Calculated properties

| Compound | Space group | System | Theory | Remark | Result | experiment |
|---|---|---|---|---|---|---|
| CuZr | Pm-3m | - | GGA-PBE | doubtful | density of states within about 0.2 eV of the Fermi energy 1.258 states/eV per atom | - |
| InGa2As3 | Imm2 | pressure: 1 GPa | r²SCAN | - | atomic volume 24.2 Å^3/atom | - |
| ordered In1.5Ga0.5O3 | R-3 | R-3-ordered, unlike-pair fraction 12% | SevenNet-0+D3(BJ) (machine-learned potential) | - | atomic volume 12.2 Å^3/atom | - |
| InGe | F-43m | - | r²SCAN+rVV10 | - | density of states within about 0.2 eV of the Fermi energy 0.647 states/eV per atom; average vF 7.253 10⁵ m/s; elastic constant C11 44.86 GPa; elastic constant C12 49.86 GPa; elastic constant C44 -0.73 GPa | - |
| RuIr | P4/mmm | (001) biaxial strain, ε = +0.75% | GGA-PBEsol | - | lowest zone-centre optic mode frequency (negative when imaginary) 156.0 cm-1 | - |
| GaP | P-6m2 | - | GGA-PBE | - | E_f 0.10 eV per atom | GaP (zincblende, F-43m): formation enthalpy = -102.5 kJ/mol (300 K) |
| WGeSi | Cm | ε_[100] = +1.2%, uniaxial | GGA-PBEsol | - | density of states within about 0.2 eV of the Fermi energy 0.171 states/eV per atom; strain energy 2.671 meV per atom; σ_uniaxial (tensile > 0) 4.907 GPa | - |
| VPd3Ni2SiGe2 | Pm | (001) biaxial strain, ε = -2.4% | GGA-PBEsol | - | atomic volume 13.3 Å^3/atom | - |
| ordered Ba0.5Sr0.5ZnOS | Amm2 | - | r²SCAN+rVV10 | - | directional harmonic mean hole mass ⟨1/mh*⟩⁻¹ 0.699 m_0 | - |
| Ag6InSn | P4/mmm | ε_[001] = +2%, uniaxial | GGA-PBEsol | - | mean transverse normal strain -0.872 % | - |
| HfPt2Se6 | C2/m | - | PBE+D3(BJ) | - | E_f -0.64 eV per atom | - |
| Mn2FeCo | Pmm2 | ε_[001] = +1%, uniaxial | MEAM (force field) | - | strain energy 0.512 meV per atom; σ_uniaxial (tensile > 0) 1.407 GPa | - |
| W4Se5Te3 | Pm | - | r²SCAN+D3(BJ) | - | E_f -0.40 eV per atom | - |
| L12 FePd3 | Pm-3m | +2.4% biaxial strain in the (110) plane | GGA-PBE | - | magnetization M 1.08 μ_B/atom | unstrained FePd3 (Pm-3m): saturation moment per atom = 1.147 μB (experimental moment per unit cell) |
| In2GaAs2Sb | P-3m1 | (0001) biaxial strain, ε = -2.4% | MACE-MPA-0 (machine-learned potential) | - | strain energy 6.013 meV per atom; mean biaxial stress (tension positive) -1.714 GPa | - |
| YGe2NbO8 | I-4 | ε_[100] = +2%, uniaxial | GGA-PBE | - | calculated bandgap 2.77 eV | - |
| CdMnCl4 | - | isolated sheet, strained +2.4% along both in-plane axes | PW91 | - | magnetization M 0.83 μ_B/atom | - |
| ordered Hf0.5Zr0.5S2 | - | isolated sheet, uniaxial strain of +1% in the sheet plane, transverse to the shortest primitive vector | GGA-PBE | - | directional harmonic mean hole mass ⟨1/mh*⟩⁻¹ 0.262 m_0; strain energy 0.834 meV per atom; uniaxial membrane stress (negative in compression) 0.733 N/m | - |
| Ba2FeNbO6 | P4/mmm | -3% biaxial strain in the (001) plane | GGA-PBEsol | not the ground state | lattice strain perpendicular to the (001) planes 3.366 % | - |
| HfSi3C2Ge2 | P3m1 | - | PET-MAD-S 1.6 (machine-learned potential) | - | atomic volume 14.8 Å^3/atom | - |
| ordered In0.5Ga0.25Al0.25Sb | Pm | - | PET-OMat-S (machine-learned potential) | - | lowest zone-centre optic mode frequency (negative when imaginary) 31.11 cm-1 | - |
| CaYGaO4 | I4mm | - | MACE-MPA-0+D3(BJ) (machine-learned potential) | - | atomic volume 12.1 Å^3/atom | - |
| Sn6C5Ge | P3m1 | - | rev-vdW-DF2 | - | ρ_calc 6.487 g/cm^3; average distance from each atom to its closest neighbor 2.240 Å; unit cell dimension a 3.648 Å; lattice parameter c 18.77 Å; mean distance between the Sn site and its first-shell neighbors 2.218 Å | - |
| HfTiO2 | P321 | - | DFT-LDA | - | density of states within about 0.4 eV of the Fermi energy 0.148 states/eV per atom | - |